Computed values

Compound & Symmetry & System & Theory & Remark & Result & observed \\
\hline
Rb$_{4}$HCl$_{2}$Br & #10 & +1% uniaxial strain along [100] & PBEsol+D3(BJ) & - & lowest zone-center optical phonon frequency (negative if imaginary) 34.19 cm⁻¹ & - \\
MgCuCd$_{2}$Se$_{4}$ & #121 & - & AM05 & - & density of electronic states g(E) within roughly 0.4 eV on either side of the Fermi level 0.603 states/eV per atom & - \\
CsLiSnBr$_{4}$Cl$_{2}$ & #5 & - & PBEsol+D3(BJ) & - & mixing energy relative to CsLiSnCl$_{6}$ and CsLiSnBr$_{6}$ in the P312 structure -1.457 meV atom⁻¹ & - \\
Al$_{2}$GaB$_{2}$P$_{5}$ & #8 & +3% uniaxial strain along [010] & DFT-PBEsol & - & average volume per atom 16.7 Å³/atom & - \\
ZrNi$_{2}$Ag$_{3}$ & #191 & - & DFT-r2SCAN & - & average volume per atom 16.5 Å³/atom & - \\
CaMoS$_{4}$ & #88 & - & MS2 & doubtful: it includes the strain energy of another functional's geometry & formation energy -0.88 eV per atom & - \\
Ni$_{3}$S & #63 & - & DFT-HSE06 & doubtful: it relaxed to a cell whose proportions differ from the given one's by over 8% & density of electronic states g(E) within roughly 0.2 eV on either side of the Fermi level 0.300 states/eV per atom & - \\
KBa2BiO5 & Immm & - & DFT-PBEsol & without LO-TO splitting & highest Γ-point phonon frequency 545 cm⁻¹ & - \\
chalcopyrite CuAlS$_{2}$ & #122 & +3% biaxial strain in the (110) plane & PET-OMAD-S (machine-learned potential) & - & lowest zone-center optical phonon frequency (negative if imaginary) 74.43 cm⁻¹ & - \\
NbW$_{3}$ & #123 & - & OFR2 & - & density of electronic states g(E) within roughly 0.2 eV on either side of the Fermi level 0.382 states/eV per atom; Fermi-surface average of v$_{F}$ 7.855 10⁵ m/s & - \\
TaAsO$_{5}$ & #129 & -1.2% uniaxial strain along [110] & PET-OMAD-S (machine-learned potential) & - & energy difference ΔE with respect to the unstrained lattice 0.870 meV atom⁻¹; uniaxial normal stress (compression negative) -1.762 GPa & - \\
GeSe & #36 & on the lattice of SiSe & N12-SX & - & calculated band gap 0.82 eV & unstrained GeSe (Pnma): band gap 1.0 eV (single crystal, optical absorption) \\